DFT results

## ordered KCl₀.₅Br₀.₅ (P4/mmm, no. 123)
PBE results
V/N: 31 Å³/atom

## MnMgS₂ (P-4m2, no. 115)
PBE results
V/N: 22 Å³/atom

## GaAlN2 (Pmc21)
PET-OMat-S (machine-learned potential) results
V/N: 11 Å³/atom

## Ni₂CoFeB₂ (Fmm2, no. 42)
PBEsol results
V/N: 9 Å³/atom

## Hf₂LaNaSe₆ (Amm2, no. 38)
PBE results
V/N: 29 Å³/atom

## YSc4In2N7 (Cm), +1.2% uniaxial strain along [010]
MACE-MPA-0+D3(BJ) (machine-learned potential) results
V/N: 12 Å³/atom

## Zr₂SnSrO₆ (P4/mmm, no. 123)
PBE+U results
V/N: 15 Å³/atom

## Mn₃CrTe₄ (C2/m, no. 12)
PBE results
V/N: 23 Å³/atom

## O3-NaCoO2 (R-3m)
SCAN results
V/N: 9 Å³/atom

## ordered ZnS₀.₅Se₀.₅ (P-4m2, no. 115), (001) plane strained biaxially by +2.25%
LAK results
V/N: 22 Å³/atom

## Ru3CoAl6 (P3m1), +1% uniaxial strain along [1-100]
SevenNet-l3i5 (machine-learned potential) results
V/N: 15 Å³/atom

## ordered Ge₀.₅Sn₀.₅N (R-3m, no. 166), at a pressure of 2.5 GPa
MACE-MPA-0 (machine-learned potential) results
V/N: 13 Å³/atom

## β-GaCo, -1.6% [111] uniaxial strain
PET-MAD-S 1.6 (machine-learned potential) results
V/N: 11 Å³/atom
expt.: unstrained GaCo (Pm-3m): volume 11.98 Å³/atom (diffraction)

## ordered Ge₁.₅Si₁.₅N₄ (P-6, no. 174)
SevenNet-0 (machine-learned potential) results
V/N: 12 Å³/atom

## Ti₂SrBaO₆ (P4/mmm, no. 123), (110) plane strained biaxially by -1.5%
PBEsol results
V/N: 12 Å³/atom

## Ti₂Hf₃Si₃ (P6₃/mcm, no. 193)
r2SCAN results
V/N: 17 Å³/atom

## ZrAs₂ (Pnma, no. 62)
PET-OMAD-S (machine-learned potential) results
V/N: 19 Å³/atom
expt.: volume 18.87 Å³/atom (diffraction)

## GaAlAsBi (Pmm2)
PET-MAD-S 1.6 (machine-learned potential) results
V/N: 27 Å³/atom

## HfMoCN (P3m1), -2.4% biaxial strain in the (0001) plane
r2SCAN results
V/N: 11 Å³/atom

## Ti₂Y₂O₃S₃ (P-4m2, no. 115), at a pressure of 7.5 GPa
MACE-MPA-0 (machine-learned potential) results
V/N: 16 Å³/atom

## Al₂CuCo (P4/mmm, no. 123)
SevenNet-0 (machine-learned potential) results
V/N: 13 Å³/atom

## PtInTl (F-43m)
LDA results
V/N: 22 Å³/atom

## Nb3AlC2 (P63/mmc), -0.5% uniaxial strain along [0001]
PBEsol results
V/N: 13 Å³/atom

## ordered GaP₀.₂As₀.₈ (R3m, no. 160)
PBE results
V/N: 23 Å³/atom